First-principles data

Within DFT (PBE), GeNi3Si4 [R3, #146] is found to have an average volume per atom of 13.1 Å3/atom.

Within r2SCAN meta-GGA, ScTaReZn [F-43m, #216] is found to have a DOS within ~0.2 eV of E_F of 0.564 states/eV per atom and an average electron speed at the Fermi level of 3.607 10⁵ m/s.

SnZn6SeTe6 [Cm, #8] was studied in PET-OMAD-S (machine-learned potential), where its lowest Γ-point phonon frequency excluding acoustic modes (imaginary reported as negative) equals -47.43 1/cm.

KScZr2O6 [P4/mmm, #123] was studied in DFT (PBE), where its ΔH_f equals -2.85 eV/atom.

SnGeSiSe6 [P2, #3] ((100) biaxial strain, ε_∥ = +1.6%, ε_⊥ = 0) was studied in DFT (PBEsol), where its calculated smallest direct gap equals 0.185 eV.

CoZrN2Cl [F222] (+2.4% biaxial strain in the (001) plane) was studied in DFT (PBEsol), where its magnetization M equals 0.00 μB/atom.

alpha-SnO [P4/nmm, #129] (starting from the P4/nmm structure) was studied in r2SCAN+rVV10, where its DOS within ~0.4 eV of E_F equals 0.044 states/eV per atom and its E − E(Cmce, form 1) equals -148.5 meV per atom.

Within PET-OMAD-S (machine-learned potential), AuAg4 [R-3m, #166] is found to have a VRH shear modulus G of 39.05 GPa, a Young's modulus E in the Hill approximation of 106.0 GPa, a c11 of 184.1 GPa, a c12 of 100.1 GPa, a c13 of 87.05 GPa and a c33 of 193.5 GPa.

Within DFT-LDA, ScGe2SbSe5 [P3m1, #156] (remark: doubtful: it includes the strain energy of another functional's geometry) is found to have a ΔH_f of -0.63 eV/atom.

Hf2Mo3N5 [I4/mmm, #139] was studied in DFT (PBEsol), where its ρ equals 11.26 g/cm^3, its mean nearest-neighbour distance equals 2.131 Å, its length of lattice vector a equals 3.086 Å, its lattice parameter c equals 22.14 Å and its average Mo-site bond length (6 nearest neighbors) equals 2.207 Å.

A 2D slab of MoS2 (in-plane strain: -1.2%, biaxial) was studied in DFT (PBE), where its calculated smallest direct gap equals 1.813 eV.

Within PET-OMAD-S (machine-learned potential), InGa5NAs5 [P3m1, #156] is found to have an average volume per atom of 21.6 Å3/atom.

BaSrRu2O6 [Amm2, #38] was studied in vdW-DF-cx, where its average volume per atom equals 12.6 Å3/atom.

Within DFT (PBE), HfSi3CGe3 [Pmm2] (-2% biaxial strain in the (100) plane) is found to have a calculated electronic band gap of 0.00 eV.

In experiments on unstrained SiC (3C (zinc blende), F-43m), the highest zone-centre phonon is 797.5 cm⁻¹ (292 K, FTIR reflectance). 2H-SiC [P63mc, #186] ((10-10) biaxial strain, ε = +1.5%) was studied in DFT (PBEsol) (remark: without LO-TO splitting), where its highest optical phonon frequency at Γ equals 796 1/cm.

A 2D slab of GeBi2Te4 (in-plane strain: +2%, biaxial) was studied in DFT (PBEsol) (remark: without LO-TO splitting), where its highest optical phonon frequency at Γ equals 170 1/cm.

Within r2SCAN meta-GGA, TaCuAl [Amm2, #38] (P = 4 GPa) is found to have a DOS within ~0.4 eV of E_F of 0.514 states/eV per atom.

GeSi3O8 [C2, #5] (with the lattice vectors of SnSi3O8) was studied in HSE06@PBE, where its calculated electronic band gap equals 6.70 eV.

AsRuO3 [R3m] (+1.6% biaxial strain in the (0001) plane, other dimensions held) was studied in DFT-LDA, where its DOS within ~0.2 eV of E_F equals 0.630 states/eV per atom, its strain-induced change in total energy equals 6.440 meV per atom and its half-trace of the in-plane stress tensor (compression negative) equals 5.396 GPa.

Within DFT (PBE), PtPdSi2 [Pmc21, #26] (+0.75% axial strain in the [010] direction) is found to have an average volume per atom of 15.2 Å3/atom.

Sn2GeSi [P3m1] (+3% uniaxial strain along [0001]) was studied in DFT (PBEsol), where its DOS within ~0.2 eV of E_F equals 0.270 states/eV per atom and its average electron speed at the Fermi level equals 4.936 10⁵ m/s.

Co4HfZrSi4 [P4/mmm] (+1.2% uniaxial strain along [110]) was studied in DFT (PBEsol), where its calculated electronic band gap equals 0.00 eV.

As measured, MgGeO3 (phase not stated) has a formation enthalpy of -1208.3 kJ/mol (298 K). MgGeO3 [P4mm] was studied in PBE+D3(BJ), where its ΔH_f equals -1.91 eV/atom.

In the lab, NaNbO3 (Pm-3m) shows a = 3.949 Å (cubic perovskite). In the lab, NaNbO3 (lueshite, Pbcm) shows a density of 4.44 g/cm³. Within DFT (PBEsol), NaNbO3 [Pm-3m] is found to have a ρ of 4.442 g/cm^3, a mean nearest-neighbour distance of 2.134 Å, a length of lattice vector a of 3.942 Å and an average Na-site bond length (12 nearest neighbors) of 2.788 Å.

LaPdCu4 [R3m, #160] (P = 9 GPa) was studied in DFT (PBEsol), where its average volume per atom equals 14.5 Å3/atom.

Ti2ZrMoC4 [C2/m, #12] ((001) biaxial strain, ε = -1%) was studied in DFT-LDA, where its DOS within ~0.2 eV of E_F equals 0.327 states/eV per atom, its strain-induced change in total energy equals 4.319 meV per atom and its half-trace of the in-plane stress tensor (compression negative) equals -6.757 GPa.

Sn2Ge2SeTe3 [Pm, #6] (-1.5% axial strain in the [100] direction) was studied in GW (G0W0 from PBE), where its calculated smallest direct gap equals 0.549 eV.

Mg2AgZn [Fm-3m, #225] (P = 8 GPa) was studied in DFT (PBEsol) (remark: without LO-TO splitting), where its highest optical phonon frequency at Γ equals 284 1/cm.

Within DFT (PBEsol), Pb2HfTiO6 [P4mm] is found to have a Debye temperature derived from elastic moduli of 333.3 K.

W6Mo [R-3, #148] ((0001) biaxial strain, ε = +1.5%) was studied in r2SCAN meta-GGA, where its calculated electronic band gap equals 0.00 eV.

Mg3HgS4 [P3m1, #156] was studied in r2SCAN meta-GGA, where its ΔH_f equals -1.29 eV/atom.

Within DFT (PBEsol), ZnSiN2 [R3m, #160] (-1.5% axial strain in the [11-20] direction) (remark: without LO-TO splitting) is found to have a highest optical phonon frequency at Γ of 1005 1/cm.